According to r2SCAN, HfSnO$_{4}$ [Cmmm] (at 6 GPa) has a unit-cell edge length a of 6.698 Å, a b-axis length of 6.751 Å, a lattice parameter c of 3.180 Å, a density ρ of 8.341 g/cm^3, an average distance from each atom to its closest neighbor of 2.050 Å and a shortest bond length from Sn to its first coordination sphere of 2.041 Å.

At the r2SCAN level, AlGa$_{2}$PBi$_{2}$ [I$\bar{4}$m2] shows a formation energy of -0.08 eV per atom.

According to r²SCAN+D4, BaMgC2O6 [R-3] (remark: doubtful) has a harmonic average of the effective mass of holes over crystal directions of 2.524 m_0.

At the r²SCAN+D3(BJ) level, TiMoS3Se [P3m1] (+2.25% uniaxial strain along [11-20]) shows a unit-cell edge length a of 3.282 Å, a lattice parameter c of 12.25 Å, a density ρ of 4.571 g/cm^3, an average distance from each atom to its closest neighbor of 2.431 Å, a shortest bond length from Ti to its first coordination sphere of 2.415 Å and a maximum first-shell bond length around titanium of 2.435 Å.

According to rev-vdW-DF2, Y$_{2}$PdAg [P4/mmm] has a formation energy of -0.64 eV per atom.

At the r2SCAN level, FrCdCl$_{3}$ [Pm$\bar{3}$m] (+1.5% shear strain between [110] and [001]) shows a lowest ω$_{opt}$(Γ) (< 0 if imaginary) of 48.96 1/cm, a mean electronic dielectric constant ε$_{∞}$ of 3.281 and a static refractive index n(0) averaged over directions of 1.811.

According to PBEsol+DMFT, cobalt mononitride [F$\bar{4}$3m] has a largest lasting magnetic moment of any d shell in the paramagnetic regime of 0.303 Bohr magnetons, a maximum equal-time d-shell moment of 1.639 Bohr magnetons and a quasiparticle mass enhancement factor m*/m$_{b}$ of 1.457.

According to r2SCAN, Sr$_{2}$MgZn [R3m] has a bulk resistivity at room temperature of 34.6 μΩ-cm.

At the r²SCAN+SOC level, Mg$_{4}$IrRhGe$_{2}$ [P$\bar{6}$m2] shows a N(E) within ~0.2 eV of E$_{F}$ of 0.292 states/eV per atom.

According to vdW-DF2, Mg$_{3}$Cd$_{3}$Se$_{5}$Te [P3m1] (-2.4% uniaxial strain along [0001], other dimensions held) has a computed E$_{g}$ of 0.25 eV.

According to HSE06, Ag$_{2}$HgGeTe$_{4}$ [I$\bar{4}$2m] (+1% biaxial strain in the (100) plane) has a computed E$_{g}$ of 0.21 eV.

Experiment gives BaAu (Pnma) a volume of 32.83 Å³/atom (diffraction). At the HSE03 level, BaAu [P6$_{3}$/mmc] shows a cell volume per atom of 35.7 Å³/atom.

At the PBEsol+DMFT level, ZrV2S5Se [Cm] shows a computed E$_{g}$ of 0.00 eV.

According to HSE06, Li$_{3}$NbSe$_{2}$Te$_{2}$ [Cmm2] has a computed smallest direct gap of 2.827 eV, a harmonic average of the effective mass of holes over crystal directions of 1.168 m_0, a G$_{VRH}$ of 5.24 GPa, a Young's modulus (Voigt–Reuss–Hill average) of 13.23 GPa, a ν (Hill average) of 0.262 and a polycrystalline longitudinal elastic wave velocity v$_{l}$ of 2.237 km/s.

At the r2SCAN level, Mg$_{2}$Ge$_{2}$AsP$_{3}$ [C2] shows a density ρ of 3.320 g/cm^3, an average distance from each atom to its closest neighbor of 2.394 Å, a unit-cell edge length a of 12.17 Å, a b-axis length of 5.786 Å, a lattice parameter c of 5.826 Å and a conventional unit-cell parameter β of 118.1 deg.

In the lab, Fe2B (I4/mcm) shows a saturation moment per atom of 1.27 μB (extrapolated to 0 K). According to LDA, CuAl2-type diiron boride has a magnetization M of 1.33 μB per atom.